At the HSE level, Li3In3RhO8 (R-3m) shows a computed smallest valence-to-conduction band separation at the same k-point of 1.72 eV.
According to HSE, Cs3Hg2Br7 (Cmmm) has a computed smallest valence-to-conduction band separation at the same k-point of 1.68 eV, a computed band gap with SOC of 0.66 eV and a computed direct band gap with SOC of 1.55 eV.
At the HSE level, C18H8N2 (P21/c) shows a computed smallest valence-to-conduction band separation at the same k-point of 2.67 eV and a computed band gap with SOC of 2.67 eV.
According to HSE, rhenium heptafluoride (P1̄) has a computed smallest valence-to-conduction band separation at the same k-point of 4.38 eV, a computed band gap with SOC of 4.30 eV and a computed direct band gap with SOC of 4.32 eV.
According to HSE, C₁₆H₁₈S₂ (P1̄) has a computed smallest valence-to-conduction band separation at the same k-point of 4.17 eV and a computed band gap with SOC of 4.17 eV.
At the HSE level, C16H10BrFO (P-1) shows a computed smallest valence-to-conduction band separation at the same k-point of 3.03 eV and a computed band gap with SOC of 3.01 eV.
According to HSE, alpha-Y2Si2O7 (P-1) has a computed smallest valence-to-conduction band separation at the same k-point of 6.68 eV and a computed band gap with SOC of 6.54 eV.
According to HSE, CsCu₂AtCl₂ (P2₁/m) has a computed smallest valence-to-conduction band separation at the same k-point of 3.03 eV, a computed band gap with SOC of 2.65 eV and a computed direct band gap with SOC of 2.65 eV.
According to HSE, CaAgP (P4/nmm) has a computed smallest valence-to-conduction band separation at the same k-point of 0.86 eV and a computed band gap with SOC of 0.86 eV.
At the HSE level, LiPuBr₄ (P2/m) shows a computed smallest valence-to-conduction band separation at the same k-point of 3.40 eV.
According to HSE, TlMnScSe₃ (Cmcm) has a computed smallest valence-to-conduction band separation at the same k-point of 2.22 eV and a computed band gap with SOC of 2.08 eV.
At the HSE level, NaSn(HPO₄)F (Pnma) shows a computed smallest valence-to-conduction band separation at the same k-point of 4.96 eV, a computed band gap with SOC of 4.51 eV and a computed direct band gap with SOC of 4.94 eV.
According to HSE, TlOsCl5 (P-1) has a computed smallest valence-to-conduction band separation at the same k-point of 1.51 eV.
At the GW (G₀W₀@HSE06) level, indium arsenide shows a computed smallest valence-to-conduction band separation at the same k-point of 0.51 eV, a quasiparticle renormalization factor Z at the VBM of 0.75 and a quasiparticle residue at the bottom of the conduction band of 0.77. Experimentally, InAs (F-43m) has a band gap of 0.35 eV (zincblende, 300 K).
At the r2SCAN+rVV10 level, C₁₄H₂₃NO₂ (P1̄) shows a computed smallest valence-to-conduction band separation at the same k-point of 5.09 eV.
According to HSE, Rb3MnBr5 (I4/mcm) has a computed smallest valence-to-conduction band separation at the same k-point of 4.95 eV.
At the HSE level, Ca₂P₂S₆ (P2₁/c) shows a computed smallest valence-to-conduction band separation at the same k-point of 4.26 eV and a computed band gap with SOC of 4.22 eV.
According to r²SCAN, Ca₃Nb₄O₁₂F₂ (R3̄m) has a computed smallest valence-to-conduction band separation at the same k-point of 3.49 eV.
According to HSE, Ce(CO₃)₂ (I4̄2d) has a computed smallest valence-to-conduction band separation at the same k-point of 2.58 eV, a computed band gap with SOC of 2.41 eV and a computed direct band gap with SOC of 2.45 eV.
According to r²SCAN, RbCrUO6(NO3) (P21/c) has a computed smallest valence-to-conduction band separation at the same k-point of 2.53 eV and a computed band gap with SOC of 2.24 eV.
According to HSE, nickel carbonate (Pna2₁) has a computed smallest valence-to-conduction band separation at the same k-point of 4.97 eV.
At the HSE level, Mn₂ScTaO₆ (P2₁/c) shows a computed smallest valence-to-conduction band separation at the same k-point of 4.43 eV and a computed band gap with SOC of 4.22 eV.
At the r²SCAN level, Pr2Pd2O7 (Fd-3m) (remark: 4f levels left out) shows a computed smallest valence-to-conduction band separation at the same k-point of 1.30 eV.
According to GW (G₀W₀@r2SCAN), Ga₃AlO₆ (P1̄) has a computed smallest valence-to-conduction band separation at the same k-point of 5.57 eV, a quasiparticle renormalization factor Z at the VBM of 0.79, a quasiparticle residue at the bottom of the conduction band of 0.85, a computed band gap with SOC of 5.54 eV and a computed direct band gap with SOC of 5.57 eV. In experiments on Al0.5Ga1.5O3 (alloy, monoclinic beta, C2/m), the band gap is 5.15 eV (film, XPS energy loss onset).
According to HSE, C₁₆H₁₂F₅NO₂ (P2₁) has a computed smallest valence-to-conduction band separation at the same k-point of 3.84 eV and a computed band gap with SOC of 3.84 eV.
At the r2SCAN+rVV10 level, RbPuSnBr₆ (P1) shows a computed smallest valence-to-conduction band separation at the same k-point of 1.05 eV and a computed band gap with SOC of 0.90 eV.
At the HSE level, 2H-NaTaS₂ shows a computed smallest valence-to-conduction band separation at the same k-point of 1.93 eV, a computed band gap with SOC of 1.03 eV and a computed direct band gap with SOC of 1.90 eV.
At the r2SCAN+U+rVV10 level, Tl2NiCl5 (P4/mmm) shows a computed smallest valence-to-conduction band separation at the same k-point of 0.30 eV and a computed band gap with SOC of 0.27 eV.
According to r²SCAN, K₄RhO₅ (I4) has a computed smallest valence-to-conduction band separation at the same k-point of 1.15 eV.
At the GW (G₀W₀@r2SCAN) level, hexagonal yttrium hydroxide shows a computed smallest valence-to-conduction band separation at the same k-point of 6.72 eV, a quasiparticle renormalization factor Z at the VBM of 0.79, a quasiparticle residue at the bottom of the conduction band of 0.86, a computed band gap with SOC of 6.72 eV and a computed direct band gap with SOC of 6.72 eV.
According to HSE, BaHoFe4O7 (P1) (remark: 4f levels left out) has a computed smallest valence-to-conduction band separation at the same k-point of 2.22 eV.
At the HSE level, RuTeSe (P2₁/c) shows a computed smallest valence-to-conduction band separation at the same k-point of 1.76 eV, a computed band gap with SOC of 1.24 eV and a computed direct band gap with SOC of 1.76 eV.